Q: What does DFT-r2SCAN give for CsIrTe₂ [R-3m]?
A: The volume is 31.0 Å³ per atom.

Task: estimate the DFT-PBEsol result for CdZnTe₂ [P3m1].
Answer: volume 31.0 Å³ per atom

Q: What does DFT-r2SCAN give for HfPdNiAl [F-43m]?
A: The volume is 15.1 Å³ per atom.

Task: estimate the DFT-PBEsol result for CuHg₂GaTeS₃ [P1].
Answer: volume 23.5 Å³ per atom

Q: What does SOGGA give for BaZnGe [Cmcm]?
A: The volume is 26.3 Å³ per atom.
When BaZnGe (P63/mmc) is measured, the volume is 27.68 Å³/atom (diffraction).

Task: estimate the DFT-r2SCAN result for Na₂ZnSiS₄ [I-4].
Answer: volume 22.0 Å³ per atom

Task: estimate the DFT-r2SCAN result for barium aluminum tantalate [Fm-3m].
Answer: volume 12.7 Å³ per atom

Task: estimate the DFT (LDA) result for YCoC2 [Amm2].
Answer: volume 11.4 Å³ per atom

Q: What does DFT-HSE06 give for KTaAs2 [I-42d]?
A: The volume is 34.1 Å³ per atom.

Task: estimate the WC result for SrCu4In [F-43m].
Answer: volume 16.1 Å³ per atom

Q: What does DFT-HSE06 give for Cd₂Zn₂TeS₃ [Cm]?
A: The volume is 24.7 Å³ per atom.

Task: estimate the DFT-PBEsol result for Ta6CN5 [P-6m2].
Answer: volume 10.7 Å³ per atom

Task: estimate the DFT-PBEsol result for Sn₅PbC₄Ge₂ [P1].
Answer: volume 19.9 Å³ per atom

Q: What does PET-OMat-S (machine-learned potential) give for Ga₇N₂P₂As₃ [R3m] (+0.75% isotropic strain within the (0001) plane)?
A: The volume is 19.6 Å³ per atom.

Task: estimate the DFT-PBEsol result for BaCaCu₂AsP [C2/m].
Answer: volume 20.8 Å³ per atom

Q: What does DFT (LDA) give for AlSnTe₃ [P-31m]?
A: The volume is 31.0 Å³ per atom.

Q: What does DFT-HSE06 give for MgCd₄ZnO₆ [Pm]?
A: The volume is 18.0 Å³ per atom.

Task: estimate the DFT-r2SCAN result for TaV₃CN₃ [P4mm].
Answer: volume 9.3 Å³ per atom

Q: What does MS-PBEl give for trimanganese silicide [Pm-3n] (remark: doubtful)?
A: The volume is 10.7 Å³ per atom.
In experiments on Mn3Si (Fm-3m), the volume is 11.67 Å³/atom (diffraction).

Task: estimate the r2SCAN+SOC result for Ti₃C₂Ta [P6₃/mmc].
Answer: volume 13.0 Å³ per atom

Q: What does MACE-MPA-0 (machine-learned potential) give for IrPdCuAl [F-43m]?
A: The volume is 13.7 Å³ per atom.

Task: estimate the SCAN+rVV10 result for Ru₃Zn [P4/mmm].
Answer: volume 13.3 Å³ per atom

Task: estimate the DFT-HSE06 result for HfTiNbN₃ [I4mm] (at 1.5 GPa).
Answer: volume 10.6 Å³ per atom

Q: What does DFT-r2SCAN give for Pb₂BiNbO₆ [P4/mmm]?
A: The volume is 15.2 Å³ per atom.

Q: What does AM05 give for Pd₂AgZn [P4/mmm]?
A: The volume is 14.6 Å³ per atom.

Task: estimate the DFT-HSE06 result for PdPt [C2/m].
Answer: volume 15.0 Å³ per atom

Task: estimate the DFT-PBEsol result for VRhZn [P4/nmm].
Answer: volume 13.2 Å³ per atom

Q: What does HSE06+D3 give for As₄Se₃Te₃ [Cm]?
A: The volume is 25.6 Å³ per atom.

Task: estimate the DFT-PBEsol result for ScAl₂N₃ [Immm].
Answer: volume 9.4 Å³ per atom

Q: What does DFT (LDA) give for NbNi3 [Pm-3n]?
A: The volume is 11.8 Å³ per atom.
In the lab, NbNi3 (Pmmn) shows a volume of 12.44 Å³/atom (diffraction).

Task: estimate the DFT (LDA) result for Hg₅S₄Se [R3m].
Answer: volume 25.4 Å³ per atom

Task: estimate the BEEF-vdW result for Ta₂PtPd [Cmmm] (+0.5% isotropic strain within the (001) plane).
Answer: volume 16.7 Å³ per atom